DFT results

When CsKZn2As2 (P-3m1) is calculated with r2SCAN+rVV10, the volume is 27.9 Å³ per atom.
We ran r2SCAN+U on iron orthoniobate (Pbcn, #60) and found that its volume is 11.1 Å³ per atom. Experiment gives FeNbO4 (P2/c) a volume of 10.82 Å³/atom (diffraction).
We ran r2SCAN+rVV10 on CsSn2I5 (Cmmm, #65) and found that its volume is 44.5 Å³ per atom.
When Ti2FeNiSn2 (P-4m2, #115) is calculated with r2SCAN meta-GGA, the volume is 17.9 Å³ per atom.
When MgSc3CrZr3N8 (R-3m, #166) is calculated with r2SCAN meta-GGA, the volume is 11.3 Å³ per atom.
When ZnMn2WN4 (I-4, #82) is calculated with HSE06 hybrid DFT, the volume is 12.7 Å³ per atom.
When manganese antimony nitride (P-4m2, #115) is calculated with r2SCAN meta-GGA, the volume is 14.9 Å³ per atom.
When Au3Al (Pm-3m) is calculated with r2SCAN meta-GGA, the volume is 16.8 Å³ per atom.
We ran r2SCAN+rVV10 on PrNdTe2 (P-3m1, #164) and found that its volume is 32.7 Å³ per atom.
When Hf(CN2)F2 (P4/mmm, #123) is calculated with r2SCANh, the volume is 18.5 Å³ per atom.
We ran r2SCAN meta-GGA on Fe2CoRh (Pmma, #51) and found that its volume is 12.5 Å³ per atom.
We ran r2SCAN+rVV10 on K4CuIn5Se10 (C2, #5) and found that its volume is 27.9 Å³ per atom.
When Mg2In2S5 (P-3m1) is calculated with optB86b-vdW, the volume is 22.4 Å³ per atom.
We ran PBE0 on RbSc2TaO6 (R-3) and found that its volume is 17.3 Å³ per atom.
When Y3AlN (Pm-3m, #221) is calculated with r2SCAN meta-GGA, the volume is 21.7 Å³ per atom.
We ran r2SCAN meta-GGA on K6ZnGa4Ge17Si12 (F-43m) and found that its volume is 22.2 Å³ per atom.